Formula	Space group	Case	Functional	Remark	Result	experiment
C$_{16}$H$_{10}$HgN$_{4}$O$_{2}$	P-1	-	HSE06+D3(BJ)	-	calculated lowest direct bandgap 2.751 eV	-
hcp platinum	-	-	r²SCAN	-	volume per atom 15 Å³/atom	Pt (Fm-3m): volume = 15.08 Å³/atom (diffraction)
Gd$_{3}$OZn	R-3m	keeping the MgGd$_{3}$O lattice	SevenNet-0 (machine-learned potential)	-	elastic tensor component C$_{44}$ 28.21 GPa; VRH Poisson's ratio 0.253; longitudinal acoustic velocity (polycrystalline average) 3.067 km s⁻¹; transverse elastic wave velocity in the polycrystal 1.764 km s⁻¹; Debye temperature Θ$_{D}$ from the average sound velocity 204.0 K	-
La6UO12	R-3	+1.5% biaxial strain in the (0001) plane, other dimensions held	PET-MAD-S 1.6+D3(BJ) (machine-learned potential)	-	E$_{strained}$ − E$_{unstrained}$ 6.270 meV per atom; mean in-plane stress (negative in compression) 3.939 GPa	-
Al$_{2}$NiSc	Cmcm	uniaxial strain ∥ [100]: +1.2%	LDA	-	DOS within ~0.2 eV of E$_{F}$ 0.463 states/eV per atom	-
corundum-type indium oxide	-	-4.5% strain along the [1-100] axis, no transverse cell relaxation	r²SCAN	-	E$_{strained}$ − E$_{unstrained}$ 26.62 meV per atom; uniaxial stress (+ tensile, − compressive) -14.70 GPa	-
Mo$_{5}$Ni$_{2}$	C2/m	-	r²SCAN+rVV10	-	DOS within ~0.2 eV of E$_{F}$ 0.781 states/eV per atom	-
AlCr$_{2}$LaO$_{6}$	R3	-	PBEsol+SOC	not the ground state	maximum spin magnetic moment on a single atom 2.754 Bohr magnetons; maximum on-site orbital magnetic moment (absolute value) 0.031 Bohr magnetons	-
rhombohedral CdO$_{4}$U	-	+4.5% equibiaxial strain in (0001)	HSE06	doubtful	CBM effective mass 3.65 m_e	-
CaNb$_{2}$O$_{8}$Sn	I-4m2	-	r²SCAN	-	calculated E$_{gap}$ 2.7 eV	-
AsFMgO$_{4}$Zn	C2/c	-	PBEsol	-	CBM effective mass 0.35 m_e	-
N$_{3}$ScW	C2/m	-	MACE-MPA-0 (machine-learned potential)	doubtful: it relaxed to a cell whose proportions differ from the given one's by over 8%	formation energy -1.0 eV/atom	-
As$_{2}$B$_{3}$In$_{3}$N$_{4}$	Amm2	-	r²SCAN+D3(BJ)	-	optical constant n at 193 nm 1.651; Im(ñ) at 193 nm 1.617	-
Cl$_{6}$Cs$_{2}$HgPb	P4/mmm	P4/mmm chemical order, 67% hetero-pairs	HSE06	-	ΔE relative to the Fm-3m configuration 4.850 meV per atom	-
FePt$_{2}$Rh	I-4m2	-	LDA	-	DOS within ~0.2 eV of E$_{F}$ 1.273 states/eV per atom; mean Fermi speed 2.740 10⁵ m/s; electron spin polarization in an energy window around E$_{F}$ 3.12 %; maximum spin magnetic moment on a single atom 2.863 Bohr magnetons; E$_{MCA}$ (positive: easy axis, negative: easy plane) -0.974 meV per atom; MCA energy density (+ easy axis, − easy plane) -11.52 MJ/m³	-
MnPb$_{4}$Se$_{4}$Te	I-4	-	LDA	-	net magnetic moment μ 0.5 μB/atom	-
C$_{2}$H$_{6}$I$_{5}$SeTa	Cmc2$_{1}$	-	rVV10	-	volume per atom 24 Å³/atom	-
BaPbSn2O6	R32	-	TASK	doubtful	directional harmonic mean hole mass ⟨1/m$_{h}$*⟩⁻¹ 2.314 m_e	-
KAuF$_{4}$ (potassium tetrafluoroaurate)	P4/mmm	-	LDA	-	volume per atom 18 Å³/atom	KAuF4 (I4/mcm): volume = 17.01 Å³/atom (diffraction)
CH6BF4N3	R3m	at 3 GPa	HSE06+D3	-	CBM effective mass 1.95 m_e	-
Au$_{5}$In$_{2}$Ni	Pmm2	-	r²SCAN	-	density 15.14 g/cm³; mean NN distance 2.840 angstrom; a-axis lattice constant 4.694 angstrom; unit cell dimension b 5.926 angstrom; c 5.020 angstrom; average nearest-neighbor distance at the 12-coordinate Ni site 2.883 angstrom	-
Pt3Ni	P4/mmm	+0.8% uniaxial strain along [001]	AM05	-	DOS within ~0.2 eV of E$_{F}$ 1.571 states/eV per atom; mean Fermi speed 3.174 10⁵ m/s; electron spin polarization in an energy window around E$_{F}$ -23.66 %; maximum spin magnetic moment on a single atom 0.742 Bohr magnetons	-
MnNi$_{14}$Sn	P4/mmm	-	PBEsol	without LO-TO splitting	highest phonon wavenumber at q = 0 (without LO–TO splitting) 311 cm^-1	-
Sc8In2AlGa	Imm2	+3% biaxial strain in the (100) plane	r²SCAN	-	maximum first-shell Al–neighbour separation r$_{max}$ 3.331 angstrom; out-of-plane strain ε$_{⊥}$ for the (100) orientation -2.264 %	-
TiAl3	Fm-3m	-	TPSS	-	DOS within ~0.2 eV of E$_{F}$ 1.023 states/eV per atom; mean Fermi speed 3.181 10⁵ m/s	-
Ga$_{2}$O$_{3}$ (gallium oxide)	Pnma	uniaxial strain ∥ [100]: +0.75%	rev-vdW-DF2	-	CBM effective mass 0.24 m_e	Ga2O3 (β, C2/m): electron mass = 0.284 m_e (single crystal, 300 K, isotropic, no detectable anisotropy, n-type, optical Hall effect)
Fe$_{6}$GaTl	P4/mmm	+0.75% equibiaxial strain in (001)	HSE06	-	DOS within ~0.2 eV of E$_{F}$ 0.377 states/eV per atom; electron spin polarization in an energy window around E$_{F}$ -36.88 %; maximum spin magnetic moment on a single atom 2.989 Bohr magnetons	-
CrPt$_{9}$Sc$_{2}$	P4/mmm	-	LAK	-	net magnetic moment μ 0.3 μB/atom	-
Rh4Pt3	Imm2	-	PET-OMat-S (machine-learned potential)	-	formation energy 0.0 eV/atom	-
BrCl$_{3}$CuGa	P1	-	PBEsol	without LO-TO splitting	highest phonon wavenumber at q = 0 (without LO–TO splitting) 345 cm^-1	-
Ca4Cu8SiGeAs6	I-42m	-	OFR2	doubtful: it includes the strain energy of another functional's geometry	formation energy -0.5 eV/atom	-
Lu$_{5}$Ni$_{2}$Ru$_{4}$Y	I4/mmm	-	r²SCAN+rVV10	-	volume per atom 18 Å³/atom	-